Calculated properties

As measured, MnHg (Pm-3m) has an ordered moment of 3.7 μB (powder, for Mn, neutron diffraction). r2SCAN meta-GGA predicts that B2 MnHg has a density of electronic states g(E) within roughly 0.4 eV on either side of the Fermi level of 0.462 states/eV per atom and a highest spin moment of any atom of 4.154 Bohr magnetons.
DFT-LDA gives AlGa2N3 (No. 156) a ΔHf of -1.12 eV/atom.
As measured, unstrained KNbO3 (P4mm) has a volume of 12.98 Å³/atom (diffraction). DFT-LDA gives tetragonal KNbO3 (+0.75% isotropic strain within the (001) plane) a cell volume per atom of 12.6 Å³/atom.
DFT (PBE) gives hexagonal CsMgCl3 (P63/mmc) an electron effective mass m* of 0.38 m₀.
PET-OMat-S (machine-learned potential) gives CuNiSeTe (R3m) (remark: without LO-TO splitting) a highest optical phonon frequency at Γ of 185 cm^-1.
PBE+D3(BJ) predicts that VSnSe4 (No. 164) (AFM, alternating (10-10) planes) has a ρ of 6.029 g/cm^3 and a mean nearest-neighbour (NN) spacing of 2.606 Å.
HSE06@PBE predicts that KGaSe2 (No. 122) ((001) in-plane biaxial strain of +2.4%, no out-of-plane cell relaxation) has a calculated band gap of 2.40 eV.
mBJ gives KNaSbNbO6 (No. 216) (+3% isotropic strain within the (110) plane) (remark: doubtful) a harmonic average of the effective mass of holes over crystal directions of 1.892 m₀.